How well do first-principles methods describe cuprite (Cu2O)?

### Electronic dielectric constant
| source | value | notes |
|---|---|---|
| DFT-r2SCAN | 8.31 | calculated |
| DFT-HSE06 | 6.25 | calculated |
| r2SCAN shifted to the HSE06 gap | 6.7 | calculated |
| experiment | 6.46 | - |
| experiment | 6.25 | - |
| experiment | 6.2 | 298 K |

### Longitudinal speed of sound
| source | value | notes |
|---|---|---|
| r2SCAN+D4 | 4.77 km/s | calculated |
| RPBE | 4.518 km/s | calculated |
| r2SCAN+D3(BJ) | 4.637 km/s | calculated |
| RPBE+D3 | 4.275 km/s | calculated |
| optB88-vdW | 4.464 km/s | calculated |
| DFT-PBEsol | 4.683 km/s | calculated |
| DFT-r2SCAN | 4.698 km/s | calculated |
| MACE-MPA-0 (machine-learned potential) | 4.589 km/s | calculated |
| PET-MAD-S 1.6 (machine-learned potential) | 4.749 km/s | calculated |
| WC | 4.634 km/s | calculated |
| PBE+D3(BJ) | 4.503 km/s | calculated |
| DFT-PBE | 4.533 km/s | calculated |
| CHGNet 0.3.0 (machine-learned potential) | 4.864 km/s | calculated |
| DFT (LDA) | 4.845 km/s | calculated |
| experiment | 4.5 km/s | single crystal |

### Highest zone-center phonon (calculated without LO-TO splitting)
| source | value | notes |
|---|---|---|
| PBE+D3(BJ) | 638.7 cm⁻¹ | calculated |
| AM05 | 646.9 cm⁻¹ | calculated |
| PET-OMAD-S (machine-learned potential) | 651.5 cm⁻¹ | calculated |
| WC | 660.3 cm⁻¹ | calculated |
| PET-OMat-S+D3(BJ) (machine-learned potential) | 660 cm⁻¹ | calculated |
| DFT-HSE06 | 627.2 cm⁻¹ | calculated |
| SevenNet-0 (machine-learned potential) | 570 cm⁻¹ | calculated |
| DFT (LDA) | 684.6 cm⁻¹ | calculated |
| DFT-PBEsol | 653.8 cm⁻¹ | calculated |
| DFT-r2SCAN | 646.2 cm⁻¹ | calculated |
| DFT-PBE | 610.1 cm⁻¹ | calculated |
| revPBE+D3(BJ) | 662.2 cm⁻¹ | calculated |
| PET-OMat-S (machine-learned potential) | 617.7 cm⁻¹ | calculated |
| PET-OMAD-S+D3(BJ) (machine-learned potential) | 683.7 cm⁻¹ | calculated |
| experiment | 605 cm⁻¹ | cuprite, single crystal, infrared reflectance with Kramers-Kronig transformation |
| experiment | 79 meV, or 637 cm⁻¹ | Γ4- (Γ15-) mode |

### Shear modulus
| source | value | notes |
|---|---|---|
| DFT-HSE06 | 11 GPa | calculated |
| r2SCAN+rVV10 | 6 GPa | calculated |
| r2SCAN+D3(BJ) | 3.38 GPa | calculated |
| DFT-PBEsol | 5.62 GPa | calculated |
| RPBE | 9.11 GPa | calculated |
| WC | 2.08 GPa | calculated |
| rev-vdW-DF2 | 7.31 GPa | calculated |
| CHGNet 0.3.0 (machine-learned potential) | 1.67 GPa | calculated |
| r2SCAN+D4 | 6.52 GPa | calculated |
| DFT-r2SCAN | 7.36 GPa | calculated |
| DFT (LDA) | 3.83 GPa | calculated |
| revPBE | 4.04 GPa | calculated |
| DFT-PBE | 8.06 GPa | calculated |
| PET-OMAD-S (machine-learned potential) | 3.92 GPa | calculated |
| experiment | 10.35 GPa | Cu2O type, Hill average from single-crystal elastic constants, ultrasonic pulse |
| experiment | 10.3 GPa | Cu2O type, 293 K, Hill average from single-crystal elastic constants, ultrasonic pulse |

### Static dielectric constant
| source | value | notes |
|---|---|---|
| DFT-r2SCAN | 9.17 | calculated |
| DFT-HSE06 | 7.1 | calculated |
| experiment | 7.54 | - |
| experiment | 7.1 | cuprite |
| experiment | 7.5 | 293 K |

### Bulk modulus
| source | value | notes |
|---|---|---|
| DFT-HSE06 | 113 GPa | calculated |
| CHGNet 0.3.0 (machine-learned potential) | 140.9 GPa | calculated |
| DFT (LDA) | 146.5 GPa | calculated |
| PBE+D3(BJ) | 115.8 GPa | calculated |
| PET-OMAD-S (machine-learned potential) | 124.5 GPa | calculated |
| DFT-PBEsol | 130.2 GPa | calculated |
| PBE+U | 98.43 GPa | calculated |
| DFT-r2SCAN | 127 GPa | calculated |
| r2SCAN+D4 | 133.1 GPa | calculated |
| MACE-MPA-0 (machine-learned potential) | 115.1 GPa | calculated |
| r2SCAN+U | 120 GPa | calculated |
| revPBE | 98.84 GPa | calculated |
| r2SCAN+U+rVV10 | 125 GPa | calculated |
| DFT-PBE | 111.8 GPa | calculated |
| experiment | 111.96 GPa | 298 K, adiabatic |
| experiment | 110 GPa | cuprite, low-temperature limit |
| experiment | 112 GPa | cuprite, simple cubic, quoted earlier experiment |